DFT results

Compound & Space group & System & Functional & Result & measured \\
\hline
cubic HfW intermetallic & No. 221 & - & GGA-PBE & electronic DOS in a window of about ±0.2 eV centered on the Fermi energy 1.532 states/eV per atom; mean Fermi velocity ⟨vF⟩ 5.112 10⁵ m/s & - \\
SnHfO₃ (tin hafnium oxide) & - & free-standing 2D crystal & PBE0@PBE & electron affinity χ 1.12 eV & - \\
rhombohedral MgAl₂N₂ (magnesium aluminum nitride) & No. 166 & (112̄0) facet, 9.1 Å slab & HSE & theoretical direct band gap 1.724 eV & - \\
orthorhombic PdNiSi₂ (palladium nickel silicide) & No. 26 & - & GGA-PBEsol & lattice parameter along the a axis 3.376 Å; length of lattice vector b 5.839 Å; c-axis lattice parameter 5.346 Å; density 6.974 g cm⁻³; mean nearest-neighbour distance 2.326 Å; shortest interatomic distance 2.303 Å & - \\
hexagonal Ga₂SeS & No. 187 & point defect In_Ga (next to 1 Ga and 3 Se), 1 in every 16 substituted & PBE+D3(BJ) & theoretical widest DOS gap near the Fermi level EF 0.991 eV; theoretical energy separation between the highest filled and lowest empty states 0.991 eV & - \\
tetragonal AlBP₂ & No. 115 & point defect Si_P, 1 in every 16 substituted & PW91 & substitution energy 1.57 eV & - \\
tetragonal Mg₂CdZnO₄ (magnesium cadmium zinc oxide) & No. 99 & (110) facet, 11.0 Å slab & GGA-PBEsol & mean nearest-neighbour distance 2.096 Å; film thickness (nucleus to nucleus) 9.319 Å; shortest interatomic distance 2.005 Å & - \\
fluorite-type cobalt disilicide & No. 225 & (110) facet, 9.5 Å slab & GGA-PBE & mean nearest-neighbour distance 2.307 Å; film thickness (nucleus to nucleus) 7.594 Å; shortest interatomic distance 2.305 Å & - \\
PaO2 & Fm-3m & - & GGA-PBEsol & volume 13.1 Å³ per atom & volume = 13.90 Å³/atom (diffraction) \\
tetragonal KMgAs (potassium magnesium arsenide) & No. 129 & point defect Cu_Mg, 1 in every 8 substituted & GGA-PBE & substitution energy 1.85 eV & - \\
orthorhombic SiCO₄ & No. 20 & (110) facet, 13.5 Å slab & GGA-PBE & theoretical energy gap 3.16 eV & - \\
monoclinic HfSSe & No. 11 & free-standing 2D crystal, 2 ML & PBE+D3(BJ) & electron affinity χ 5.10 eV & - \\